optPBE-vdW run on Mo2FeCoIr4 (space group Pmmm, No. 47), 1/1 superlattice finished: cell volume per atom = 14 Å³/atom
r²SCAN run on Ti2TaWMo2Co2 (space group Pmm2, No. 25), 2/2 superlattice (remark: doubtful) finished: cell volume per atom = 15 Å³/atom
MACE-MPA-0 (machine-learned potential) run on rhombohedral BiAlO3 finished: cell volume per atom = 12 Å³/atom
HSE06 run on VWO4 (space group P2_1/m, No. 11), 4/4 superlattice finished: spin polarization P close to the Fermi level = 51.88 %, highest spin magnetic moment among all atomic sites = 1.300 μ_B
SCAN run on ordered Cd0.5Hg0.5Se0.25Te0.75 (space group P3m1, No. 156), 2/2 superlattice (remark: doubtful: it includes the strain energy of another functional's geometry) finished: formation energy per atom = -0.4 eV/atom
HSE06 run on Mo2NiPt (space group Pmm2, No. 25), 1/1 superlattice finished: mean density of states in a window of roughly ±0.4 eV centred on EF = 0.511 states/eV per atom
HSE06+D3 run on Sb2S2Te, sheet, two layers, turned 180°, S over S finished: calculated bandgap = 1.4 eV
WC run on D019 WIr3 (space group P63/mmc) finished: mean density of states in a window of roughly ±0.4 eV centred on EF = 0.568 states/eV per atom
optPBE-vdW run on W4Co (space group I4/m, No. 87) finished: mean density of states in a window of roughly ±0.4 eV centred on EF = 0.943 states/eV per atom, spin polarization P close to the Fermi level = -14.82 %, highest spin magnetic moment among all atomic sites = 1.215 μ_B
GGA-PBEsol run on La2Rh2B2CN (space group P4mm, No. 99), 1/1 superlattice finished: mean density of states in a window of roughly ±0.4 eV centred on EF = 0.359 states/eV per atom
r²SCAN run on TaTeS3 (space group Ama2, No. 40) finished: mean density of states in a window of roughly ±0.4 eV centred on EF = 0.277 states/eV per atom
rev-vdW-DF2 run on GeSe2 (space group P42/nmc) finished: mean density of states in a window of roughly ±0.4 eV centred on EF = 0.207 states/eV per atom
r²SCAN run on SrLiSbTe3 (space group P21/m) finished: formation energy per atom = -1.0 eV/atom
AM05 run on NiAu2Zn (space group P4/mmm, No. 123) finished: mean density of states in a window of roughly ±0.4 eV centred on EF = 0.440 states/eV per atom
PET-OMat-S (machine-learned potential) run on MgZnC (space group P4/nmm, No. 129), 1/1 superlattice finished: formation energy per atom = 0.4 eV/atom
GGA-PBEsol run on ZnCdTaN3 (space group Cm, No. 8), 1/1 superlattice finished: hole eff. mass (directional harmonic avg.) = 1.246 m_e
r²SCAN run on molybdenum diphosphide (space group Cmc2_1, No. 36) finished: calculated bandgap = 0.0 eV [expt.: band gap 0 eV (orthorhombic Cmc21, metallic, no gap)]
B3LYP run on barium carbide (space group C2/m, No. 12) finished: calculated bandgap = 3.9 eV
WC run on MnSnNi6 (space group P4/mmm), 2 + 2 superlattice finished: net magnetization = 0.6 Bohr magnetons per atom
GGA-PBEsol run on TaFeNi2 (space group P4/mmm, No. 123) finished: unit-cell parameter a = 3.558 Å, c-axis length = 3.742 Å, mass per unit volume = 12.41 g/cm3, average nearest-neighbor distance ⟨dNN⟩ = 2.516 Å, average distance between Ta and its 12 nearest neighbours = 2.560 Å
r2SCAN+SOC run on SrAuP (space group I-4m2) finished: mean density of states in a window of roughly ±0.4 eV centred on EF = 0.184 states/eV per atom
HSE06 run on InCrFBr2 (space group P4/mmm, No. 123) finished: highest spin magnetic moment among all atomic sites = 3.696 μ_B
RPA@r2SCAN run on CrMoP2 (space group P-6m2, No. 187), 2/2 superlattice finished: formation energy per atom = -0.6 eV/atom
GGA-PBEsol run on AgIn3SbAsSe2 (space group Pmm2, No. 25), 3/3 superlattice finished: cell volume per atom = 29 Å³/atom
TPSS run on ordered HgSn0.5Ge0.5As2 (space group I-4, No. 82) finished: calculated bandgap = 0.0 eV
PET-OMAD-S (machine-learned potential) run on MgHfZrIn (space group Pmmm, No. 47), 2/2 superlattice finished: polycrystalline shear modulus in the Voigt-Reuss-Hill approximation = 36.70 GPa, polycrystalline Young's modulus (Hill) = 95.87 GPa, isotropic Poisson ratio (VRH) = 0.306, longitudinal sound velocity vl (polycrystalline) = 4.017 km s⁻¹, transverse wave speed cT in a polycrystalline solid = 2.124 km s⁻¹, Debye characteristic temperature from elastic data = 256.8 K
HSE06 run on NaPoS2 (space group I4_1/amd, No. 141) finished: calculated bandgap = 0.0 eV
MS-B86bl run on Rb4CuAgP2 (space group Amm2), 2 + 2 superlattice finished: calculated bandgap = 1.3 eV
PET-MAD-S 1.6 (machine-learned potential) run on ordered In0.5Ga0.5VO4 (space group P-1, No. 2), 2/2 superlattice finished: bulk modulus B0 = 140 GPa
PET-OMat-S (machine-learned potential) run on Ti4GeC2P (space group P-6m2) finished: cell volume per atom = 13 Å³/atom
r²SCAN run on Ti4ZnGaN2 (space group P-6m2), 1 + 1 superlattice finished: mean density of states in a window of roughly ±0.4 eV centred on EF = 0.424 states/eV per atom
HSE06 run on UAuSn (space group P6_3/mmc, No. 194) finished: mean density of states in a window of roughly ±0.4 eV centred on EF = 0.524 states/eV per atom, spin polarization P close to the Fermi level = 9.68 %, highest spin magnetic moment among all atomic sites = 2.531 μ_B [expt.: UAuSn (alloy, P63/mmc): ordered moment 1.1 μB (for U, neutron powder diffraction)]